crystal & symmetry & functional & remark & result & experiment \\
\hline
spinel MgGa2O4 & Fd-3m & PBEsol & - & one-third of the trace of the high-frequency dielectric tensor 3.678; n$_∞$ (orientational average) 1.918; extraordinary minus ordinary refractive index 0.000 & refractive index 1.869 (spinel, single crystal, at 800 nm, ellipsometry) \\
SiGe$_5$C$_6$ & #157 & PBEsol & doubtful & one-third of the trace of the high-frequency dielectric tensor 9.421; n$_∞$ (orientational average) 3.069 & - \\
chalcopyrite ZnGeP2 & I-42d & r2SCAN+D3(BJ) & - & one-third of the trace of the high-frequency dielectric tensor 10.48; n$_∞$ (orientational average) 3.237 & electronic permittivity 10.07 (chalcopyrite), refractive index 3.09 (chalcopyrite) \\
YScIn$_4$Al$_2$N$_8$ & #42 & PBE & doubtful & one-third of the trace of the high-frequency dielectric tensor 9.370; n$_∞$ (orientational average) 3.061 & - \\
B1 LiCl & - & PBEsol & - & one-third of the trace of the high-frequency dielectric tensor 3.072; n$_∞$ (orientational average) 1.753; extraordinary minus ordinary refractive index 0.000 & electronic permittivity 2.75 (NaCl structure, 290 K), refractive index 1.663 (at 589 nm, grain immersion in white light) \\
Rb$_2$K$_2$OBr$_2$ & #44 & PBE & doubtful & one-third of the trace of the high-frequency dielectric tensor 2.750; n$_∞$ (orientational average) 1.658 & - \\
Ge3Si3N8 & C2 & r2SCAN & - & one-third of the trace of the high-frequency dielectric tensor 4.833 & - \\
HfZr3P4I4 & P3m1 & PBE+D3(BJ) & - & one-third of the trace of the high-frequency dielectric tensor 12.23; n$_∞$ (orientational average) 3.497 & - \\
Al4SbAs2P & P-42m & PBE & doubtful & one-third of the trace of the high-frequency dielectric tensor 10.17 & - \\
KLi$_3$PbO$_4$ & #2 & r2SCAN & - & one-third of the trace of the high-frequency dielectric tensor 3.579; n$_∞$ (orientational average) 1.892 & - \\
Li$_4$Ti$_2$SiGeO$_{10}$ & #115 & PBEsol & - & one-third of the trace of the high-frequency dielectric tensor 3.683; n$_∞$ (orientational average) 1.919; extraordinary minus ordinary refractive index -0.073 & - \\
BaSrTi2O6 & R3m & PBE & - & one-third of the trace of the high-frequency dielectric tensor 5.753; n$_∞$ (orientational average) 2.398; extraordinary minus ordinary refractive index -0.101 & Ba0.5Sr0.5TiO3 (alloy, Pm-3m): electronic permittivity 5.48 (298 K, square of refractive index, film deposited at 50% OMR, refractive index squared); Ba0.5Sr0.5TiO3 (alloy, cubic perovskite, Pm-3m): refractive index 2.19 (at 850 nm, 298 K, average over 800-900 nm, polycrystalline PLD film on quartz, transmittance) \\
TiSiO$_4$ & #65 & r2SCAN & - & one-third of the trace of the high-frequency dielectric tensor 5.147; n$_∞$ (orientational average) 2.269 & - \\
SnGeO$_4$ & #109 & PBEsol & doubtful & one-third of the trace of the high-frequency dielectric tensor 4.630; n$_∞$ (orientational average) 2.152 & - \\
SnO$_2$ & #180 & PBE & - & one-third of the trace of the high-frequency dielectric tensor 3.100 & SnO2 (rutile, P42/mnm): electronic permittivity 4 \\
Mg$_2$AlIn$_3$S$_8$ & #166 & PBE & - & one-third of the trace of the high-frequency dielectric tensor 6.131 & - \\
rock-salt BaS & - & PBEsol & - & one-third of the trace of the high-frequency dielectric tensor 4.997; n$_∞$ (orientational average) 2.235; extraordinary minus ordinary refractive index 0.000 & electronic permittivity 4.5 (rock-salt), refractive index 2.155 (at 589 nm, 298 K) \\
Zn4Se2TeS & I-42m & LDA & - & one-third of the trace of the high-frequency dielectric tensor 7.686; n$_∞$ (orientational average) 2.772 & - \\
Sc$_3$YAl$_2$N$_6$ & #5 & PBE & - & one-third of the trace of the high-frequency dielectric tensor 8.790 & - \\
Ge$_2$SiN$_4$ & #160 & r2SCAN & - & one-third of the trace of the high-frequency dielectric tensor 5.975 & - \\
Ce$_3$HfO$_8$ & #221 & PBEsol & - & one-third of the trace of the high-frequency dielectric tensor 7.298; n$_∞$ (orientational average) 2.701; extraordinary minus ordinary refractive index 0.000 & - \\
TaNbO$_5$ & #8 & PBE & - & one-third of the trace of the high-frequency dielectric tensor 3.975; n$_∞$ (orientational average) 1.994 & - \\
ScInN2 & P2/m & PBEsol & - & one-third of the trace of the high-frequency dielectric tensor 9.406; n$_∞$ (orientational average) 3.067 & - \\
HfTi$_3$O$_8$ & #65 & PBE & - & one-third of the trace of the high-frequency dielectric tensor 6.982 & - \\
Li$_8$SO$_3$ & #221 & PBEsol & - & one-third of the trace of the high-frequency dielectric tensor 3.342 & - \\
SnSiO$_4$ & #109 & PBEsol & - & one-third of the trace of the high-frequency dielectric tensor 4.024; n$_∞$ (orientational average) 2.006; extraordinary minus ordinary refractive index 0.080 & - \\
CsRbNa$_2$H$_4$O$_4$ & #8 & PBE & - & one-third of the trace of the high-frequency dielectric tensor 2.234; n$_∞$ (orientational average) 1.495 & - \\
MgCdZn$_2$O$_4$ & #121 & PBEsol & doubtful & one-third of the trace of the high-frequency dielectric tensor 5.185; n$_∞$ (orientational average) 2.277 & - \\
CdI2-type MgBr$_2$ & - & PBE+D3(BJ) & - & one-third of the trace of the high-frequency dielectric tensor 3.433; n$_∞$ (orientational average) 1.853; extraordinary minus ordinary refractive index -0.092 & - \\
cubic Rb$_2$AgSbCl$_6$ & - & PBEsol & - & one-third of the trace of the high-frequency dielectric tensor 4.743; n$_∞$ (orientational average) 2.178; extraordinary minus ordinary refractive index 0.000 & - \\
Li$_4$AlGa$_3$C$_4$ & #215 & PBEsol & doubtful & one-third of the trace of the high-frequency dielectric tensor 8.388; n$_∞$ (orientational average) 2.896 & - \\
Cs$_6$O$_2$ICl & #187 & PBE & - & one-third of the trace of the high-frequency dielectric tensor 3.260; n$_∞$ (orientational average) 1.806 & - \\